## scandium zirconium nitride Sc$_2$Zr$_2$N$_3$ in C2/m
r2SCAN results
Sc–N nearest-neighbor distance: 2.20 Å
Zr–N nearest-neighbor distance: 2.23 Å

## niobium oxide Nb$_3$O$_5$ in Cc
r2SCAN results
V/N: 11.9 Å³ per atom

## CaSi$_2$B$_2$O$_8$ in Pnma
r2SCAN results
high-frequency edge of the phonon DOS: 1214 cm-1
highest long-wavelength LO phonon frequency ω$_{LO}$: 1214 cm-1
phonon band center: 584 cm-1
Debye temperature Θ$_D$ based on the mean phonon frequency ⟨ω⟩: 1120 K
width of the widest forbidden frequency range between phonon bands: 0 cm-1
zero-point energy: 108.6 meV/atom
measured: Debye temperature 723 K (single crystal, from elastic constants, mean sound speed from measured single-crystal elastic constants)

## lead titanium oxide Pb$_3$TiO$_5$ in P2$_1$
r2SCAN results
remark: signs depend on the cell's orientation
61 component of the linear electro-optic tensor r: 0.14 pm/V
52 component of the linear electro-optic tensor r: -0.08 pm/V

## BiTeSe in C2/m
r²SCAN and r²SCAN+rVV10 results
high-frequency dielectric constant: 19.9
ε$_0$ − ε$_∞$: 27.9
n: 4.46
birefringence Δn: 2.086
reflectivity below the band gap: 0.401
electronic dipole polarizability: 20.3 Å³ per formula unit

## WAl$_5$ intermetallic in P6$_3$22, at T = 600 K
r2SCAN results
cubic force at classical thermal amplitudes (% of harmonic): 19
100 × τ$_{4ph}$⁻¹/τ$_{total}$⁻¹ for heat-carrying modes: 6
coherence contribution to lattice thermal conductivity in percent: 10

## CuSbF$_6$ in Fm$\bar{3}$m, holes in the valence band
r²SCAN with spin–orbit coupling results
remark: The undoped crystal's own electrons and holes change the coefficient by 10 μV/K or more up to 10²¹ per cm³ at 300 K, up to 10²¹ at 600 K and up to 10²¹ at 900 K, and the second set's often at heavier doping and lower temperature too. Those values, of which some even have their sign reversed, hang on the overlap, and on giving electrons and holes the same relaxation time. r2SCAN can close a real gap. HSE06 gives these bands a gap of 0.42 eV
Seebeck coefficient (1e+18 cm⁻³ doping, 600 K): -29 μV K⁻¹
Seebeck coefficient (1e+19 cm⁻³ doping, 600 K): -29 μV K⁻¹
Seebeck coefficient (1e+20 cm⁻³ doping, 600 K): -24 μV K⁻¹
Seebeck coefficient (1e+21 cm⁻³ doping, 600 K): 25 μV K⁻¹

## ordered AlAs$_{0.5}$P$_{0.5}$ in I$\bar{4}$2d
r2SCAN results
root-mean-square displacement of Al along one axis at 0 K: 0.051 Å
root-mean-square displacement of As along one axis at 0 K: 0.040 Å
root-mean-square displacement of P along one axis at 0 K: 0.048 Å

## Cs$_2$SiAs$_2$ in Ibam
r²SCAN and r²SCAN+rVV10 results
high-frequency dielectric constant: 5.59
ε$_0$ − ε$_∞$: 3.64
n: 2.37
birefringence Δn: 0.521
reflectivity below the band gap: 0.165
electronic dipole polarizability: 25.2 Å³ per formula unit

## C$_2$H$_6$N$_4$O$_4$PRb in Fdd2
r²SCAN+rVV10 results
high-frequency edge of the phonon DOS: 3565 cm-1
highest long-wavelength LO phonon frequency ω$_{LO}$: 3565 cm-1
phonon band center: 989 cm-1
Debye temperature Θ$_D$ based on the mean phonon frequency ⟨ω⟩: 1898 K
width of the widest forbidden frequency range between phonon bands: 1566 cm-1
zero-point energy: 184.0 meV/atom

## Ba4SnTe5 in I4
r²SCAN+rVV10 and r²SCAN results
longitudinal e$_{max}$: 0.17 C/m2
maximum longitudinal piezoelectric coefficient d$_{33}$*: 6.0 pC/N
max. piezo charge constant d (shear mode): 13.9 pC/N
magnitude of the hydrostatic piezoelectric strain constant: 3.2 pC/N
largest longitudinal piezoelectric voltage constant: 33.2 mV m/N
largest electromechanical coupling k_t²: 0.4 %

## ordered Y$_2$Te$_{0.5}$Se$_{2.5}$ in C2/m, at T = 600 K
r²SCAN+rVV10 results
median v$_g$ (heat carriers, highest-κ direction): 1.6 km s⁻¹
median heat-carrier lifetime in the most thermally conductive direction: 4.8 ps

## calcium nickel oxide Ca$_6$Ni$_5$O$_{15}$ in P2$_1$, at T = 600 K
r²SCAN+U results
lattice thermal conductivity (κ$_l$) along [100]: 2.4 W/(m K)
lattice thermal conductivity κ$_l$ in the b direction: 1.6 W/(m K)
c-axis phonon thermal conductivity k$_{ph}$: 2.8 W/(m K)

## barium magnesium sulfide BaMgS$_2$ in Pmmn
r²SCAN+rVV10 results
√⟨u_a²⟩ of Ba at 298 K: 0.099 Å
√⟨u_b²⟩ of Ba at 298 K: 0.112 Å
rms vibrational amplitude of barium in the c direction at 298 K: 0.098 Å
√⟨u_a²⟩ of Mg at 298 K: 0.105 Å
√⟨u_b²⟩ of Mg at 298 K: 0.090 Å
rms vibrational amplitude of magnesium in the c direction at 298 K: 0.094 Å

## TiVF6 in R-3, at 600 K
r²SCAN+U results
ω at 50% κ$_{ph}$ accumulation: 94 cm-1
ω at 90% κ$_{ph}$ accumulation: 340 cm-1

## orthorhombic SrPbO$_3$ in Pnma, holes in the valence band
r²SCAN with spin–orbit coupling results
remark: The undoped crystal's own electrons and holes change the coefficient by 10 μV/K or more up to 10¹⁹ per cm³ at 900 K, and the second set's often at heavier doping and lower temperature too. Those values hang on the gap, and on giving electrons and holes the same relaxation time. r2SCAN usually makes a gap too narrow. HSE06 gives these bands a gap of 1.36 eV
peak thermoelectric power factor per relaxation time at 300 K: 27 ×10¹⁰ W/(m K² s)
peak thermoelectric power factor per relaxation time at 600 K: 45 ×10¹⁰ W/(m K² s)
peak thermoelectric power factor per relaxation time at 900 K: 48 ×10¹⁰ W/(m K² s)

## 2H-AgGaO2 in P63/mmc, electrons
HSE06 with spin–orbit coupling results
Seebeck coefficient (1e+18 cm⁻³ doping, 900 K): -515 μV K⁻¹
Seebeck coefficient (1e+19 cm⁻³ doping, 900 K): -319 μV K⁻¹
Seebeck coefficient (1e+20 cm⁻³ doping, 900 K): -140 μV K⁻¹

## FeTiSbO$_6$ in P4$_2$nm
r²SCAN+U results
centroid of the Fe-projected phonon DOS: 242 cm-1
centroid of the Ti-projected phonon DOS: 297 cm-1
centroid of the Sb-projected phonon DOS: 234 cm-1
centroid of the O-projected phonon DOS: 459 cm-1

## RbTlMgF4 in I4mm
r2SCAN results
centroid of the Rb-projected phonon DOS: 91 cm-1
centroid of the Tl-projected phonon DOS: 52 cm-1
centroid of the Mg-projected phonon DOS: 342 cm-1
centroid of the F-projected phonon DOS: 240 cm-1

## yttrium copper selenide YCuSe$_2$ in P3m1
r2SCAN results
centroid of the Y-projected phonon DOS: 141 cm-1
centroid of the Cu-projected phonon DOS: 110 cm-1
centroid of the Se-projected phonon DOS: 149 cm-1

## barium germanide Ba$_3$Ge$_5$ in Cmcm
r2SCAN results
λ$_{ep}$: 0.49
proportion of the total e-ph coupling strength λ carried by the three lowest-lying branches: 6 %
superconducting critical temperature T$_c$: 0.83 K
anisotropic superconducting transition temperature: 0.88 K
superconducting transition temperature from the McMillan formula: 0.93 K
Allen–Dynes T$_c$: 0.95 K

## Y3GaS6 in Cmc21
r2SCAN results
root-mean-square displacement of Y along one axis at 298 K: 0.088 Å
root-mean-square displacement of Ga along one axis at 298 K: 0.091 Å
root-mean-square displacement of S along one axis at 298 K: 0.091 Å

## IrSbTe in P2$_1$3, electron transport
HSE06 with spin–orbit coupling results
peak thermoelectric power factor per relaxation time at 300 K: 4.9 ×10¹⁰ W/(m K² s)
peak thermoelectric power factor per relaxation time at 600 K: 22 ×10¹⁰ W/(m K² s)
peak thermoelectric power factor per relaxation time at 900 K: 48 ×10¹⁰ W/(m K² s)

## Cd$_2$GeP$_4$ in Pnma
r²SCAN with spin–orbit coupling results
remark: The undoped crystal's own electrons and holes change the coefficient by 10 μV/K or more up to 10¹⁸ per cm³ at 900 K, and the second set's often at heavier doping and lower temperature too. Those values hang on the gap, and on giving electrons and holes the same relaxation time. r2SCAN usually makes a gap too narrow. HSE06 gives these bands a gap of 1.26 eV
σ$_a$/τ (undoped, 600 K): 0.0019 ×10¹⁸ per Ω m s
σ$_a$/τ (undoped, 900 K): 0.059 ×10¹⁸ per Ω m s
undoped electrical conductivity over relaxation time along the b axis at 600 K: 0.0019 ×10¹⁸ per Ω m s
undoped electrical conductivity over relaxation time along the b axis at 900 K: 0.059 ×10¹⁸ per Ω m s
σ$_c$/τ (undoped, 600 K): 0.0012 ×10¹⁸ per Ω m s
σ$_c$/τ (undoped, 900 K): 0.035 ×10¹⁸ per Ω m s

## gordonite (MgAl$_2$(PO$_4$)$_2$(OH)$_2$·8H$_2$O)
HSE06 results
high-frequency dielectric constant: 2.34
n: 1.53
birefringence Δn: 0.024
reflectivity below the band gap: 0.044
electronic dipole polarizability: 24.3 Å³ per formula unit
measured: refractive index 1.543 (gordonite, at 589 nm)

## Sr2LaSbO6 in P21/c
r2SCAN results
root-mean-square displacement of Sr along one axis at 0 K: 0.042 Å
root-mean-square displacement of La along one axis at 0 K: 0.032 Å
root-mean-square displacement of Sb along one axis at 0 K: 0.029 Å
root-mean-square displacement of O along one axis at 0 K: 0.061 Å

## barium calcium selenide BaCa$_2$Se$_3$ in P$\bar{3}$m1, at T = 300 K
r²SCAN+rVV10 results
κ$_L$: 5.0 W/(m K)
isotopically pure κ$_{ph}$: 5.3 W/(m K)
κ$_L$ at 100 nm grain size: 3.6 W/(m K)
lattice thermal diffusivity α$_L$: 3.6 mm²/s
C$_V$/V: 1.38 MJ/(m³ K)
heat-capacity-weighted anharmonic phonon linewidth as a percentage of frequency: 1.1

## L21 Ru$_2$TiGe
r²SCAN with spin–orbit coupling results
remark: The undoped crystal's own electrons and holes change the coefficient by 10 μV/K or more up to 10¹⁹ per cm³ at 300 K, up to 10¹⁹ at 600 K and up to 10²⁰ at 900 K, and the second set's often at heavier doping and lower temperature too. Those values hang on the gap, and on giving electrons and holes the same relaxation time. HSE06 gives these bands a gap of 0.69 eV
Seebeck coefficient S of the undoped material at 300 K: 80 μV K⁻¹
Seebeck coefficient S of the undoped material at 600 K: 75 μV K⁻¹
Seebeck coefficient S of the undoped material at 900 K: 73 μV K⁻¹

## scandium sulfide Sc$_4$S$_3$ in Cmmm
r2SCAN results
pressure derivative of the highest mode frequency: 6.9 cm-1/GPa
mode Grüneisen parameter of the highest-frequency phonon: 1.69
lowest mode Grüneisen parameter γ$_i$, excluding modes below 50 cm-1: 0.6
B$_0$: 92 GPa

## LaO(O2) in Cmcm
r2SCAN results
total magnetic moment per atom: 0.00 μ_B/atom

## lanthanum silver oxide La$_3$AgO$_6$ in P2/m
r²SCAN with spin–orbit coupling results
remark: The undoped crystal's own electrons and holes change the coefficient by 10 μV/K or more up to 10¹⁸ per cm³ at 900 K, and the second set's often at heavier doping and lower temperature too. Those values hang on the gap, and on giving electrons and holes the same relaxation time. r2SCAN usually makes a gap too narrow. HSE06 gives these bands a gap of 2.47 eV
n$_i$ at 900 K: 9e+16 per cm³

## copper tantalum sulfide CuTaS$_3$ in Pnma, at T = 600 K
r2SCAN results
ω at 50% κ$_{ph}$ accumulation: 40 cm-1
ω at 90% κ$_{ph}$ accumulation: 92 cm-1